r²SCAN predicts that orthorhombic Sc2TaN3 in Pnma has a formation energy of -1.9 eV per atom.
r²SCAN predicts that monoclinic Ag3NiO6 in P2/m has a formation energy of -0.2 eV per atom.
r²SCAN gives orthorhombic Mn2Si in Pnma a formation energy of -0.3 eV per atom.
r²SCAN predicts that hexagonal Ta2PtC in P6_3/mmc has a formation energy of -0.7 eV per atom.
r²SCAN predicts that MgZnSi2As4 in I-4 has a formation energy of -0.3 eV per atom.
r2SCAN+U gives Sc11VW12O48 in P2/m a formation energy of -2.9 eV per atom.
r2SCANh gives orthorhombic CdAsP in I2_12_12_1 a formation energy of -0.2 eV per atom.
r²SCAN gives tetragonal AlRu2O6 in P4_2/mnm a formation energy of -1.7 eV per atom.
r2SCAN+rVV10 gives triclinic Ag4TeSe2 in P1 a formation energy of -0.1 eV per atom.
r²SCAN gives monoclinic CaMg11Al in C2/m a formation energy of 0.0 eV per atom.
r²SCAN predicts that rhombohedral TiTa4W3 in R3m has a formation energy of 0.0 eV per atom.
r2SCAN+rVV10 predicts that monoclinic Ir4Si5 in P2_1/m has a formation energy of -0.7 eV per atom.
Experimentally, ZnP2 (phase not stated) has a formation enthalpy of -101.7 kJ/mol (298 K). r2SCAN+rVV10 gives monoclinic zinc diphosphide (ZnP2) in C2/c a formation energy of -0.3 eV per atom.
Measurements on ScAu2 (I4/mmm) find a formation enthalpy of -250.2 kJ/mol (high-temperature direct synthesis calorimetry). r²SCAN gives tetragonal ScAu2 in I4/mmm a formation energy of -0.9 eV per atom.
r²SCAN gives Cd5TeSe4 in I-4m2 a formation energy of -0.7 eV per atom.
r²SCAN gives orthorhombic Ti3Ta2MoB4 in Amm2 a formation energy of -0.7 eV per atom.
r2SCAN+rVV10 gives orthorhombic PtSbTe in Pbca a formation energy of -0.4 eV per atom.
In the lab, LuH2 (Fm-3m) shows a formation enthalpy of -208 kJ/mol, or -0.719 eV/atom. r²SCAN gives cubic lutetium dihydride a formation energy of -0.8 eV per atom.
r2SCAN+rVV10 predicts that orthorhombic Ga3O3N in Imm2 has a formation energy of -1.6 eV per atom.
HSE predicts that orthorhombic Li2CdSiO4 in Pmn2_1 has a formation energy of -2.3 eV per atom.
r2SCAN+rVV10 predicts that CrCd12As23 in P1 has a formation energy of -0.1 eV per atom.
r²SCAN gives cubic Ti5Re11 in Pm-3m a formation energy of -0.4 eV per atom.
r²SCAN gives orthorhombic Sr3AlAs3 in Cmce a formation energy of -1.3 eV per atom.
vdW-DF3-opt2 predicts that orthorhombic TaTe5 in Cmcm has a formation energy of -0.1 eV per atom.
r2SCAN+U predicts that orthorhombic perovskite CaVO3 has a formation energy of -2.9 eV per atom.
r²SCAN gives orthorhombic V2SiO4 in Pnma a formation energy of -2.6 eV per atom.
r²SCAN predicts that triclinic CaGe2O5 has a formation energy of -2.3 eV per atom.
r2SCAN+rVV10 predicts that CaCd3O4 in I4/mmm has a formation energy of -1.8 eV per atom.
r²SCAN gives wurtz-stannite Cu2CdSiSe4 a formation energy of -0.5 eV per atom.
r²SCAN gives orthorhombic ZrPdAs in Pmmn a formation energy of -1.0 eV per atom.
r²SCAN predicts that triclinic Mg4ZrN4 in P-1 has a formation energy of -1.1 eV per atom.
r2SCAN+rVV10 gives CaCTeO5 in Pbca a formation energy of -2.0 eV per atom.